{"compound": "monoclinic B2S2O9", "space_group": "C2", "system": "biaxial ε∥ = +1.5%, (001) plane", "measured": "B2S2O9 (C2): a = 7.76, b = 4.166, c = 8.613 Å (quoted from Logemann and Wickleder, on the paper's own axes)", "method": "HSE06+D3", "a [Å]": 7.887, "unit cell dimension b [Å]": 4.253, "unit-cell edge length c [Å]": 8.579, "density [g/cm3]": 2.658, "average nearest-neighbor distance [Å]": 1.436, "shortest O–neighbor distance in the first coordination shell [Å]": 1.375}
{"compound": "monoclinic Hf2Pt2GaBi", "space_group": "Cm", "method": "r2SCAN meta-GGA", "density [g/cm3]": 13.53, "average nearest-neighbor distance [Å]": 2.655}
{"compound": "orthorhombic YScGaN3", "space_group": "Imm2", "system": "under 10 GPa", "method": "r2SCAN meta-GGA", "calculated bandgap [eV]": 1.30}
{"compound": "monoclinic ordered WGe0.75Si1.25", "space_group": "Cm", "system": "biaxial ε∥ = +3.6%, (010) plane", "method": "r2SCAN meta-GGA", "near-Fermi-level density of states (DOS, window half-width ≈ 0.4 eV) [states/eV per atom]": 0.176, "energy relative to the unstrained structure [meV per atom]": 54.58, "average of the two in-plane principal stresses (tension taken as positive) [GPa]": 15.94}
{"compound": "orthorhombic TiMoNi2Al4", "space_group": "Pmm2", "method": "PET-OMat-S (machine-learned potential)", "frequency of the lowest Γ-point optical mode (negative values denote imaginary frequencies) [1/cm]": 61.15}
{"compound": "HgZn2Cd2STe4", "space_group": "P1", "system": "P1 order with 56% unlike pairs", "method": "Stillinger-Weber (force field)", "bulk modulus [GPa]": 54}
{"compound": "Ge3Cl2Br4", "space_group": "P-3m1", "method": "HSE06 hybrid DFT", "calculated direct gap Eg,dir [eV]": 3.122}
{"compound": "rhombohedral ordered Hg0.125Cd0.375Zn0.5Te", "space_group": "R3m", "system": "+1.2% shear deformation between [0001] and [1-100]", "method": "HSE06 hybrid DFT", "average nearest-neighbor distance [Å]": 2.706, "shortest Zn–neighbor distance in the first coordination shell [Å]": 2.656, "maximum first-shell Zn–neighbour separation r_max [Å]": 2.719}
{"compound": "monoclinic C6H16ClIN2Zn", "space_group": "C2/c", "system": "under 2 GPa", "method": "rVV10", "remark": "without LO-TO splitting", "top zone-centre optical mode [1/cm]": 3097}
{"compound": "orthorhombic Na2PdF3Cl", "space_group": "Amm2", "method": "r2SCAN meta-GGA", "formation energy from the elements [eV per atom]": -2.08}
{"compound": "rhombohedral CAl4Cl6O", "space_group": "R3m", "system": "under 2 GPa", "method": "HSE06+D3", "mean atomic volume [Å3/atom]": 23.9}
{"compound": "monoclinic CuNCO", "space_group": "P2_1/m", "method": "r²SCAN+D3(BJ)", "remark": "doubtful", "average electron effective mass [m0]": 1.47}
{"compound": "hexagonal CrGa2", "space_group": "P6/mmm", "method": "RPA@PBEsol", "remark": "doubtful: it includes the strain energy of another functional's geometry", "formation energy from the elements [eV per atom]": 0.14}
{"compound": "Fe5Co6In", "space_group": "Immm", "system": "+0.8% biaxial strain in the (001) plane", "method": "DFT (PBEsol)", "a [Å]": 4.048, "unit cell dimension b [Å]": 5.798, "unit-cell edge length c [Å]": 11.98, "density [g/cm3]": 8.826, "average nearest-neighbor distance [Å]": 2.408, "shortest Fe–neighbor distance in the first coordination shell [Å]": 2.374}
{"compound": "rhombohedral PuGa", "space_group": "R-3m", "method": "r²SCAN+SOC", "remark": "not the ground state", "near-Fermi-level density of states (DOS, window half-width ≈ 0.2 eV) [states/eV per atom]": 0.916, "maximum local spin moment [μ_B]": 4.274, "largest absolute orbital contribution to an atom's magnetic moment [μ_B]": 0.901}
{"compound": "orthorhombic Ti2MoAl3", "space_group": "Cmmm", "method": "r2SCAN meta-GGA", "mean atomic volume [Å3/atom]": 15.6}
{"compound": "tetragonal GeS2", "space_group": "I-42d", "measured": "GeS2 (amorphous): bulk modulus = 13.5 GPa", "method": "DFT (PBEsol)", "bulk modulus [GPa]": 22}
{"compound": "tetragonal MnZn", "space_group": "P4/mmm", "method": "r2SCAN meta-GGA", "polycrystalline longitudinal sound velocity [km s⁻¹]": 4.742, "aggregate shear-wave velocity VS [km s⁻¹]": 2.578, "Debye temperature from elastic constants [K]": 353.0}
{"compound": "SnPtS4", "space_group": "Imma", "system": "on the lattice of SnPtSe4", "method": "r2SCAN meta-GGA", "directionally averaged hole effective mass (harmonic mean) [m0]": 0.928}
{"compound": "monoclinic ordered CdSiP0.5As1.5", "space_group": "C2", "system": "ordering with P1 symmetry, 67% of pairs unlike", "method": "PET-OMat-S (machine-learned potential)", "total energy with respect to the C2-ordered phase [meV per atom]": -0.089}
{"compound": "tetragonal UNBr", "space_group": "P4/nmm", "measured": "volume = 20.61 Å³/atom (diffraction)", "method": "r²SCAN+D3(BJ)", "mean atomic volume [Å3/atom]": 20.9}
{"compound": "MnPtSi2", "space_group": "P21", "system": "spins ferromagnetic", "method": "BEEF-vdW", "remark": "doubtful: it includes the strain energy of another functional's geometry", "formation energy from the elements [eV per atom]": -0.37}
{"compound": "rhombohedral Ge6H12N3OP", "space_group": "R3m", "method": "HISS+SOC", "calculated bandgap [eV]": 4.36}
{"compound": "SrMnZn3", "space_group": "Pm-3m", "method": "SevenNet-l3i5 (machine-learned potential)", "remark": "not the ground state", "bulk modulus [GPa]": 48}